DFT (PBE) predicts that the (11-20) surface of CdHg2S3 (P3m1) (8.5 Å film) has a mean nearest-neighbour (NN) spacing of 2.509 Å, a distance between the top and bottom atomic planes of the slab of 6.816 Å and a shortest nearest-neighbor distance of 2.498 Å.

DFT (LDA) predicts that W3Mo3B2P2 (Amm2) has a mean density of states in a window of roughly ±0.4 eV centred on E_F of 0.562 states/eV per atom.

PET-OMat-S+D3(BJ) (machine-learned potential) gives a neutral Ga vacancy in spinel CdGa2O4 (Fd-3m) (28-atom cell, from the pure elements) an E_form of 8.81 eV.

RPBE gives S_{Se}[0] in a sheet of Mo3Se2S4 (36 atoms/cell) (remark: doubtful) a conduction band minimum below the vacuum level of 3.99 eV.

MACE-MPA-0 (machine-learned potential) predicts that Ni2AuAlSb2 (R3m) has a mean atomic volume of 18.3 A^3/atom.

DFT (PBE) predicts that the SnSi2Ge3 (100) surface (I-4m2) (6.1 Å film with H-terminated surfaces) has an ionisation energy of 4.47 eV.

DFT (r2SCAN) gives C_{N} (site 6 of 6) in In2Ga3AlN6 (P3m1) (on 1 of 24 sublattice sites) an a-axis length of 3.283 Å, a lattice parameter c of 16.22 Å, a mean dopant–neighbour distance over the 4 closest atoms of 1.990 Å and a relative change in mean atomic volume of 0.436 %.

RPBE predicts that the bcc Fe (111) surface (Im-3m) (5.6 Å thick layer) has a calculated E_gap of 0.00 eV. In experiments on bulk Fe (Im-3m), the band gap is 0 eV (a metal, no gap).

DFT (PBEsol) predicts that V_{S}[0] (site 5 of 6) in CdZn5S6 (P3m1) (supercell size: 36 atoms, reference: pure elements) has an E_form of 3.70 eV.

HSEsol gives In4GaP5 (Cm) a calculated widest band gap in the vicinity of the Fermi level of 1.195 eV and a calculated HOMO-LUMO gap of 1.195 eV. Experimentally, Ga0.2In0.8P (alloy, F-43m) has a band gap of 1.54 eV (single crystal, 300 K, direct, absorption).

PBE+D3 predicts that the (110) surface of β-LiPb (Pm-3m) (7.4 Å film) has a mean density of states in a window of roughly ±0.2 eV centred on E_F of 0.340 states/eV per atom.

HSE03 gives HfSnSe4 (P-3m1) a calculated widest band gap in the vicinity of the Fermi level of 0.755 eV and a calculated HOMO-LUMO gap of 0.755 eV.

DFT (PBEsol) predicts that In_{Ga}[0] in InGa (Pm-3m) (32 atoms/cell) has a mean radial displacement of the defect's first coordination shell (positive outward) of 0.095 Å and a largest displacement of a host atom of 0.095 Å.

DFT (r2SCAN) predicts that H_{i}[0] in HfTi5N6 (C2/m) (24 atoms/cell) has a mean density of states in a window of roughly ±0.4 eV centred on E_F of 0.375 states/eV per atom.

PET-OMat-S+D3(BJ) (machine-learned potential) gives the Li4PH (001) surface (I41/a) (12.1 Å thick layer) a surface energy γ of 0.95 J m⁻².

DFT (r2SCAN) predicts that the (100) surface of W3Ge2Si4 (Fmm2) (4.6 Å film) has a mean density of states in a window of roughly ±0.2 eV centred on E_F of 0.586 states/eV per atom.